Calculated properties

HSE06 run on Pb5SeTe4 (R-3m) finished: theoretical smallest direct gap = 1.101 eV
M06-2X run on orthorhombic BaS3 (barium trisulfide) (Cmcm) finished: theoretical smallest direct gap = 3.942 eV [experiment: BaS3 (P-421m): optical gap 2.6 eV (give or take 0.1, at room temperature, from a Tauc plot of transmittance, on a polycrystalline film)]
r2SCAN+D3(BJ)+SOC run on cubic double perovskite strontium aluminum niobate, +3% [111] uniaxial strain finished: theoretical smallest direct gap = 3.347 eV
DD-r2SCANH run on orthorhombic SrHfO3 (strontium hafnium oxide) (Cmcm), +1.5% equibiaxial strain in (010) finished: theoretical smallest direct gap = 6.609 eV [experiment: SrHfO3 (Pnma): band gap 6.1 eV (film, spectroscopic ellipsometry)]
HSEsol run on rhombohedral sodium azide finished: theoretical smallest direct gap = 5.853 eV
HSE06 run on alpha-divanadium pentoxide, +3% [010] uniaxial strain (remark: doubtful: it relaxed to a cell whose proportions differ from the given one's by over 8%) finished: theoretical smallest direct gap = 4.048 eV, energy relative to the unstrained cell = 3.986 meV/atom, uniaxial stress, positive in tension = 3.140 GPa [experiment: unstrained V2O5 (Pmmn): smallest direct gap 2.3 eV (powder, diffuse reflectance)]
r²SCAN run on tetragonal Rb5AuO2Te (P4/mmm), using the K5AuO2Te cell parameters finished: theoretical smallest direct gap = 1.442 eV
r²SCAN run on orthorhombic ZrMo2O8 (zirconium(IV) molybdate) (Pmn21), +2% [001] uniaxial strain finished: theoretical smallest direct gap = 3.763 eV
vdW-DF2 run on tetragonal Ca3Sc2O6 (I4/mmm) finished: theoretical smallest direct gap = 2.878 eV
HISS+SOC run on Cd4Zn2Se5Te (P3m1), at 1 GPa finished: theoretical smallest direct gap = 0.780 eV
HSE06 run on trigonal Ga3Al3Sb5As (P3m1) finished: theoretical smallest direct gap = 0.683 eV
WC run on monoclinic Sr4S2BrCl3 (Cm) finished: theoretical smallest direct gap = 3.709 eV
optB86b-vdW run on thortveitite-type indium pyrosilicate, +1% [001] uniaxial strain finished: theoretical smallest direct gap = 2.822 eV
LAK run on Ag2Au2SnPbO4 (C2), +1% biaxial strain in the (001) plane, other dimensions held finished: theoretical smallest direct gap = 1.441 eV
HSE06 run on monoclinic CsK2Rb2F5 (C2/m), -2% [001] uniaxial strain finished: theoretical smallest direct gap = 7.802 eV
HSE06 run on trigonal Sr2CN2F2 (P-3m1) finished: theoretical smallest direct gap = 5.022 eV